MACE-MPA-0 (machine-learned potential) gives KLaS$_{2}$ in R$\bar{3}$m an atomic volume of 29.5 Å3/atom. In experiments on it, the volume is 28.79 Å³/atom (300 K, diffraction). DFT-PBEsol gives zinc-blende CdTe in F-43m an isotropic aggregate V$_{P}$ of 3.230 km/s, an aggregate shear-wave velocity V$_{S}$ of 1.560 km/s and an elastic Debye temperature θ$_{D}$ of 160.5 K. In the lab, it shows a longitudinal speed of sound of 3.08 km/s, a transverse speed of sound of 1.7 km/s (zincblende, 300 K) and a Debye temperature of 162 K. PET-OMAD-S (machine-learned potential) gives Ru$_{3}$Ni in P$\bar{6}$m2 an elastic constant C$_{44}$ of 117.3 GPa, a Poisson's ratio (Voigt–Reuss–Hill average) of 0.288, an isotropic aggregate V$_{P}$ of 6.378 km/s, an aggregate shear-wave velocity V$_{S}$ of 3.478 km/s and an elastic Debye temperature θ$_{D}$ of 494.7 K. DFT-PBEsol gives L21 NbRu$_{2}$Al a computed bandgap energy of 0.00 eV.